According to PBE+D3(BJ), NbSSe [P-3m1] has a mean density of states in a window of roughly ±0.2 eV centred on EF of 0.884 states/eV per atom.
At the PBE+D3(BJ) level, MoSSe [P-6m2] shows a lowest optical phonon frequency at Γ (imaginary shown as negative) of 34.04 cm⁻¹.
At the DFT-PBEsol level, the gadolinium cobalt silver boride GdCoAgB2 [I-4m2, No. 119] shows a volume per atom of 12.5 Å3/atom.
According to DFT (LDA), the Li-Mg-In compound Li2MgIn [Fm-3m, No. 225] has a volume per atom of 17.3 Å3/atom.
According to PET-OMat-S (machine-learned potential), In5PAs2Sb2 [R3m] has a lowest optical phonon frequency at Γ (imaginary shown as negative) of 25.83 cm⁻¹.
At the PET-OMat-S (machine-learned potential) level, the Nd-Ga compound NdGa3 [Pm-3m, No. 221] shows a volume per atom of 21.4 Å3/atom.
According to DFT-PBE, ordered Sn0.5Ge0.5Se [R-3m, No. 166] (+2.4% uniaxial strain along [11-20]) has a computed VBM–CBM gap of 0.00 eV.
According to DFT (r2SCAN), the sodium iron fluoride NaFe2F6 [P4_2/mnm, No. 136] has a net magnetization of 0.00 μB/atom.
At the DFT-PBEsol level, InGaPBi [Cm, No. 8] shows a computed VBM–CBM gap of 0.00 eV.
According to AM05, the Rh-Pt-Ni-Al compound Rh3PtNi2Al6 [P4mm, No. 99] (-0.75% biaxial strain in the (001) plane) has a mean density of states in a window of roughly ±0.4 eV centred on EF of 0.378 states/eV per atom, an energy relative to the unstrained structure of 0.472 meV atom⁻¹ and an average in-plane normal stress (+ tensile, − compressive) of -0.864 GPa.
At the PET-OMat-S (machine-learned potential) level, ordered NaCoP0.25As0.75 [Pmm2, No. 25] shows a lowest optical phonon frequency at Γ (imaginary shown as negative) of 85.76 cm⁻¹.
At the GW (G0W0 from LDA) level, the copper selenide Cu2Se [Pn-3m, No. 224] shows a computed VBM–CBM gap of 2.59 eV. Experimentally, Cu2Se (cubic, Fm-3m) has a band gap of 1.4 eV (indirect).
According to DFT-PBEsol, the calcium zinc antimonide CaZn2Sb2 [P-3m1, No. 164] (at 1.5 GPa) has a volume per atom of 24.1 Å3/atom. Measurements on CaZn2Sb2 (P-3m1) at ambient pressure find a volume of 25.50 Å³/atom (diffraction).
At the DFT (LDA) level, the hafnium molybdenum nitride HfMoN2 [P-6m2, No. 187] (+1.6% biaxial strain in the (10-10) plane) shows a mean density of states in a window of roughly ±0.2 eV centred on EF of 0.271 states/eV per atom and a mean magnitude of the group velocity on the Fermi surface of 2.581 10⁵ m/s.
According to DFT-PBEsol, HfSiO4 [C2, No. 5] (at 4 GPa) has a volume per atom of 13.7 Å3/atom. In the lab, HfSiO4 (I41/amd) at ambient pressure shows a volume of 10.73 Å³/atom (diffraction).
According to Stillinger-Weber (force field), Cd2SSe [R3m] (+1.5% biaxial strain in the (0001) plane, other dimensions held) has an energy relative to the unstrained structure of 5.099 meV atom⁻¹ and an average in-plane normal stress (+ tensile, − compressive) of 2.020 GPa.